Calculated properties

[PBEsol] YPtGe [P63mc]: volume = 19.3 Å3/atom
[PBEsol] Pb5S4Te [R-3m]: volume = 27.1 Å3/atom
[vdW-DF-C09] beta-ZnPd [P4/mmm]: volume = 13.7 Å3/atom; vs observed: volume = 14.06 Å³/atom (diffraction)
[PBEsol] RbKNb2O6 [I4mm]: volume = 13.1 Å3/atom
[PBEsol] Al3CuP2Se2 [P-4m2], +1% biaxial strain in the (001) plane: volume = 21.0 Å3/atom
[PBEsol] MoSn2 [I4/mcm]: volume = 20.3 Å3/atom
[GFN1-xTB (tight binding)] GeSi7 [R3]: volume = 20.5 Å3/atom
[MS-B86bl] Mo6B3C [Amm2]: volume = 11.2 Å3/atom